r²SCAN run on lead palladium oxide (No. 74) finished: magnetic moment = 0.00 μB per atom
r2SCAN+rVV10 run on Na3Au3Bi2 (R-3m) finished: magnetic moment = 0.00 μB per atom
HSE06, as a correction to r2SCAN run on VGaF6 (No. 148), (01-12) surface finished: ionisation energy by HSE06 = 9.10 eV, electron affinity by HSE06 = 5.38 eV
a hydrogen-like model (on r2SCAN+rVV10's band mass) run on In4CdAs4S (No. 160), germanium-on-indium substitution (remark: a hydrogen-like estimate) finished: defect's deepest level by HSE06, from the nearer band edge = 0.00 eV, Ge's donor level below the conduction-band bottom, by HSE06 = 0.00 eV
RPBE run on Ni6Si2B (P-62m), (11-21) surface (remark: on the NiB side of (11−21), S next to Ni, H to B and Ni) finished: energy of H2S's fragments side by side in RPBE = -1.44 eV
GGA-PBEsol run on Sc2CBi (No. 194) finished: magnetic moment = 0.00 μB per atom
r²SCAN run on RuTcHf2 (No. 225), nonmagnetic calculation finished: volume = 16.9 Å³ per atom
r²SCAN run on Sn2SiO6 (C2/c) finished: magnetic moment = 0.00 μB per atom
HSE run on AgLa4O7 (No. 12) finished: largest atomic moment = 0.30 μB, magnetisation = 0.00 T
r2SCAN, against HSE06's band edges run on Gd2S3-type yttrium sesquioxide, interstitial fluorine finished: defect's donor level, below the conduction-band bottom = 2.79 eV, defect's deepest level, from the nearer band edge = 1.52 eV, defect's acceptor level, above the valence-band top = 1.52 eV
RPBE run on CdGe3Te4 (No. 6), (111) surface (remark: relaxed again to a volume 10% larger than its try's) finished: adsorption energy of H by RPBE = 0.80 eV
r²SCAN run on Hf4InN3 (No. 194) finished: shear modulus = 122 GPa, Young's modulus = 304 GPa
r2SCAN+rVV10 run on PbAg2GeSe4 (No. 23) finished: magnetic moment = 0.00 μB per atom
r²SCAN run on Ag2HfS3 (Cmce) finished: electronic permittivity by r2SCAN = 8.99
r2SCAN+U run on Sr2Cu(BO3)2 (P21/c) finished: volume = 12.3 Å³ per atom; vs experiment: volume 12.26 Å³/atom (diffraction)
r2SCAN+rVV10 run on BGGSe (No. 1) finished: formation energy = -0.98 eV per atom
r2SCAN+rVV10 run on AlMg2AgTe4 (No. 121) finished: magnetic moment = 0.00 μB per atom
r2SCAN+rVV10 run on SnAg2K2Te4 (No. 42), (110) surface finished: surface energy = 0.34 J/m²
r2SCAN+U run on Mn3Li4OF11 (No. 1) finished: magnetic moment = 0.00 μB per atom
r²SCAN run on ZnZr2N (No. 63) finished: volume = 15.6 Å³ per atom
r2SCAN+U run on Ni7Sr9O21 (No. 167) finished: density = 5.49 g/cm³, energy above competing phases = 3 meV/atom
r²SCAN run on Th3CoTe2 (No. 12) finished: magnetic moment = 0.00 μB per atom
r²SCAN run on CuNb2Si2 (No. 127), (221) surface finished: surface energy = 1.80 J/m²
r2SCAN, from the Fermi surface run on Ni7Mn (No. 225) finished: mean plasma frequency = 6.35 eV
r2SCAN+rVV10 run on ordered Mg0.6Hg0.4Se (No. 119) finished: density = 5.31 g/cm³, energy above competing phases = 32 meV/atom, cohesive energy = 3.00 eV/atom
an optimally tuned hybrid (PBE-based, with a spin-orbit correction) run on β-YPS (No. 12) finished: theoretical excess of the least direct gap over the band gap, by the optimally tuned hybrid = 0.00 eV
HSEsol run on Ga2PbTe2Se2 (No. 56), nonmagnetic calculation finished: theoretical band gap = 1.84 eV
r²SCAN run on Pt13Fe3 (No. 38) finished: density = 18.80 g/cm³, energy above competing phases = 97 meV/atom, cohesive energy = 5.64 eV/atom, states at Fermi level = 0.78 per eV per atom
a hydrogen-like model (on r2SCAN+rVV10's band mass) run on As2Te2Se (No. 166), phosphorus-on-tellurium substitution (remark: a hydrogen-like estimate) finished: defect's deepest level, from the nearer band edge = 0.00 eV, P's acceptor level above the valence-band top = 0.00 eV
r²SCAN run on Sc3S (No. 63) (remark: the magnetic order is undecided) finished: largest atomic moment = 0.16 μB, magnetisation = 0.00 T, size of the spin polarisation at Fermi level = 0.00 %, lead of parallel spins over the best other order = -2 meV per magnetic atom
r2SCANh run on SnNi7B16O32 (No. 5) finished: band gap by r2SCANh = 1.64 eV
r²SCAN run on Au5La2Ge3 (No. 72), (130) surface finished: work function = 4.14 eV